Computed values

## WSiC2 (space group P3m1), (10-10)-plane biaxial strain: +1.2%
PET-MAD-S 1.6 (machine-learned potential) results
atomic volume: 12 Å³/atom

## anatase TiO2
mBJ results
calculated band gap: 3.2 eV
expt.: band gap 3.28 eV (anatase, commercial powder, 9 m2/g)

## SnTiSr2O6 (space group P4/mmm)
rigid-ion Morse (force field) results
atomic volume: 13 Å³/atom

## HfMoS5 (space group I4mm)
PET-MAD-S 1.6 (machine-learned potential) results
remark: without LO-TO splitting
highest Γ-point phonon frequency: 500 1/cm

## SnSi5C6 (space group Pm), -0.75% biaxial strain in the (001) plane
GGA-PBEsol results
atomic volume: 11 Å³/atom

## Nb2C (space group P-3m1), (0001)-plane biaxial strain: +2.4%
GGA-PBE results
atomic volume: 15 Å³/atom

## dhcp Pd (space group P63/mmc)
GGA-PBEsol results
DOS near EF (about ±0.2 eV): 2.160 states/eV per atom
⟨vF⟩: 2.383 10⁵ m/s

## WTiO4 (space group Cmmm), +1.5% biaxial strain in the (001) plane
GGA-PBE results
atomic volume: 11 Å³/atom

## NaCuO (space group I4/mmm), +1% biaxial strain in the (001) plane
LDA results
me*: 0.59 m0

## Al2Tl2SO3 (space group R-3m), with the lattice vectors of Cs2Al2SO3
GGA-PBE results
calculated band gap: 1.5 eV

## HfTe2 (space group P-3m1)
LDA results
atomic volume: 27 Å³/atom

## 4H-SiC (space group P63mc), started as P63mc
RPBE results
calculated band gap: 2.3 eV
expt.: band gap 3.25 eV (4H, 298 K)

## H-phase Ti2CS
PET-OMAD-S (machine-learned potential) results
atomic volume: 12 Å³/atom
expt.: volume 12.49 Å³/atom (diffraction)

## AlIn2YO6 (space group R3), uniaxial strain ε = -0.8% along [0001]
AM05 results
me*: 0.31 m0

## SnHfPb2O6 (space group P4/mmm), at 15 GPa
r²SCAN results
atomic volume: 13 Å³/atom

## InBe2N2Cl (space group P-6m2), with the lattice vectors of Be2YN2Cl
HSE06@PBE results
calculated band gap: 2.0 eV